DFT results

[RPBE] O5 Ti1 W1 (Pm) (remark: doubtful: it includes the strain energy of another functional's geometry): formation energy = -2.3 eV atom⁻¹
[DFT (PBEsol)] Mg1 Se6 Zn5 (R3): calculated VBM–CBM gap = 1.4 eV
[revPBE] Co3 Mn1 (P4/mmm), +2% biaxial strain in the (001) plane: total magnetic moment per atom = 2.2 μ_B/atom [measured: unstrained Co0.75Mn0.25 (alloy, Fm-3m): saturation moment per atom = 0.5 μB (magnetisation)]
[PET-OMAD-S+D3(BJ) (machine-learned potential)] Bi1 S3 Sb1 (R3m): formation energy = -0.4 eV atom⁻¹
[RPBE] ordered Hf₀.₅Zr₀.₅Si₂ (F222): electronic density of states near the Fermi level (within about 0.2 eV) = 0.318 states/eV per atom
[SevenNet-l3i5 (machine-learned potential)] PbCd3Se2Te2 (Pm), -2.4% biaxial strain in the (010) plane, other dimensions held: strain-induced change in total energy = 8.701 meV atom⁻¹, average in-plane normal stress (+ tensile, − compressive) = -1.554 GPa
[PET-OMat-S (machine-learned potential)] Ba1 O6 Sr1 Ta2 (Amm2), at 4 GPa: volume per atom = 13 Å³ per atom
[PET-OMat-S (machine-learned potential)] Hf1 N4 Nb2 Ti1 (P2/m): bulk modulus B = 278 GPa